Computed values

According to HSE06, a chlorine atom occupying a selenium lattice site (site 1 of 6) in Cs2 P2 Se6 Zn1 (P1̄, no. 2) (1 in 24) has a theoretical largest energy gap near the Fermi level of 1.379 eV, a theoretical HOMO-LUMO gap of 1.262 eV, a total spin magnetic moment of the cell of 1 Bohr magnetons and a largest atomic spin magnetic moment of 0.245 Bohr magnetons.

According to mTASK, a neutral Pb interstitial in K2PbCr2O8 (R-3m) (26-atom cell) (remark: doubtful) has a theoretical largest energy gap near the Fermi level of 0.872 eV.

In experiments on undoped Y2O3 (Ia-3), the band gap is 5.5 eV. According to r2SCAN+rVV10, Pb substituting for Y (site 2 of 3) in monoclinic Y2O3 (C2/m) (1 in 12) has a theoretical largest energy gap near the Fermi level of 2.651 eV and a theoretical HOMO-LUMO gap of 0.134 eV.

According to PBEsol, Br1 Cl3 Fr1 (P1, no. 1) has a theoretical largest energy gap near the Fermi level of 2.434 eV and a theoretical HOMO-LUMO gap of 2.434 eV.

Experimentally, undoped HgSe (F-43m) has a band gap of 0.0 eV (zero-gap material). At the HSE06 level, a scandium atom occupying a mercury lattice site in cinnabar-type HgSe (1 in 12) shows a theoretical largest energy gap near the Fermi level of 0.429 eV and a theoretical HOMO-LUMO gap of 0.000 eV.

As measured, undoped ZnSnO3 (R-3) has a band gap of 3.7 eV (powder, optical absorption). At the DD-r2SCANH level, Co substituting for Zn in ilmenite-type ZnSnO3 (R-3) (1 in 8) (remark: doubtful) shows a theoretical largest energy gap near the Fermi level of 3.554 eV.

According to HSE06, Cd2 Mg1 S1 Te2 (Cm, no. 8) has a theoretical largest energy gap near the Fermi level of 1.692 eV and a theoretical HOMO-LUMO gap of 1.692 eV.

At the HISS level, ordered ZnSe₀.₈Te₀.₂ (Cm, no. 8) shows a theoretical largest energy gap near the Fermi level of 2.334 eV and a theoretical HOMO-LUMO gap of 2.334 eV.

According to vdW-DF2, Mo1 Se1 Te3 W1 (Pmm2, no. 25) has a theoretical largest energy gap near the Fermi level of 0.550 eV and a theoretical HOMO-LUMO gap of 0.550 eV.

According to HSE06, Mo substituting for Ni in 2H-BaNiO3 (P63/mmc) (25% Mo) has a theoretical largest energy gap near the Fermi level of 2.856 eV, a theoretical HOMO-LUMO gap of 2.856 eV, a total spin magnetic moment of the cell of 2 Bohr magnetons and a largest atomic spin magnetic moment of 1.635 Bohr magnetons.

According to evGW0@r2SCAN, a phosphorus atom occupying an arsenic lattice site (next to 2 B) in As3 B1 Ga1 In1 (Imm2, no. 44) (1 in 15) has a theoretical largest energy gap near the Fermi level of 0.573 eV and a theoretical HOMO-LUMO gap of 0.573 eV.

According to r2SCAN0, MgSn3Zn2O6 (Pmm2) has a theoretical largest energy gap near the Fermi level of 2.092 eV and a theoretical HOMO-LUMO gap of 2.092 eV.

At the DSH level, a neutral carbon interstitial in C2 Cs1 Pt1 Rb1 (P3m1, no. 156) (30-atom cell) (remark: doubtful) shows a theoretical largest energy gap near the Fermi level of 1.714 eV and a theoretical HOMO-LUMO gap of 1.714 eV.

According to HISS, monoclinic Ba₂CoSi₂O₇ has a theoretical largest energy gap near the Fermi level of 5.681 eV, a theoretical HOMO-LUMO gap of 5.681 eV and a largest atomic spin magnetic moment of 2.635 Bohr magnetons.

Experimentally, undoped InAs (cubic, F-43m) has a band gap of 0.35 eV (293 K). At the HSE06 level, a hafnium atom occupying an indium lattice site in ZB InAs (1 in 27) shows a theoretical largest energy gap near the Fermi level of 0.522 eV and a theoretical HOMO-LUMO gap of 0.000 eV.

At the HSE06 level, a neutral nickel-site vacancy in beta-UNiO₄ (24-atom cell) shows a theoretical largest energy gap near the Fermi level of 0.479 eV, a theoretical HOMO-LUMO gap of 0.000 eV, a total spin magnetic moment of the cell of 4 Bohr magnetons and a largest atomic spin magnetic moment of 1.377 Bohr magnetons.